First-principles data

monoclinic KMn2F7 in C2/c, monoclinic was studied in DFT (PBE), where its density equals 2.96 g/cm^3, its energy relative to the most stable decomposition products equals 4 meV atom⁻¹ and its crystal binding energy relative to isolated atoms equals 4.24 eV per atom.
orthorhombic As2PoTe2 in Pnma, orthorhombic was studied in r²SCAN+rVV10, where its volume equals 31.6 Å³ per atom.
Within DFT (PBE), orthorhombic Cs2HgSn in Cmcm, orthorhombic is found to have a magnetization M of 0.00 μB/atom.
Within DD-RSH-CAM, NaBeP in Pnma is found to have a calculated band gap of 2.42 eV.
Within r²SCAN0, B2 caesium chloride is found to have a volume of 35.2 Å³ per atom. In experiments on it, the volume is 35.04 Å³/atom (diffraction).
Within DFT (r2SCAN), tetragonal Mg2CoH5 (dimagnesium cobalt pentahydride) in I4mm, tetragonal is found to have a density of 2.92 g/cm^3, an energy relative to the most stable decomposition products of 12 meV atom⁻¹ and a crystal binding energy relative to isolated atoms of 2.77 eV per atom. In the lab, Mg2CoH5 (P4/nmm) shows a density of 2.882 g/cm³.
Within r²SCAN+rVV10, rhombohedral MgBeN in R-3m, rhombohedral is found to have a density of 2.71 g/cm^3, an energy relative to the most stable decomposition products of 122 meV atom⁻¹, a crystal binding energy relative to isolated atoms of 4.43 eV per atom and an electronic DOS g(E_F) of 0.05 per eV per atom.
NiIn2S4 in Imma was studied in r²SCAN+rVV10, where its magnetization M equals 0.00 μB/atom.
Within DFT (PBE), orthorhombic ZnRhF7 in Imma, orthorhombic is found to have a ΔE_f of -1.70 eV per atom.
Ti3V3Ge2B in P-62m was studied in DFT (r2SCAN), where its volume equals 13.9 Å³ per atom.
Within HSE06+D3, orthorhombic TlCu2O2 in Imma, orthorhombic is found to have a ΔE_f of -0.53 eV per atom.
Within r²SCAN+U, CuCr2O7 in P21 is found to have a density of 3.45 g/cm^3 and an energy relative to the most stable decomposition products of 29 meV atom⁻¹.
orthorhombic CaMnIrO6 in Fdd2, orthorhombic was studied in DFT (r2SCAN), where its ΔE_f equals -1.76 eV per atom.
tetragonal MnFeCoNi in P4mm, tetragonal was studied in DFT (r2SCAN), where its magnetization M equals 2.37 μB/atom. Experiment gives MnFeCoNi (fcc, Fm-3m) a saturation moment per atom of 0.19 μB (as-cast, not at 0 K).
K2CuNbSe4 in Fddd was studied in DFT (PBE), where its ΔE_f equals -0.95 eV per atom.
Within DFT (PBE), Si3(BO3)4 in P-43m is found to have a magnetization M of 0.00 μB/atom.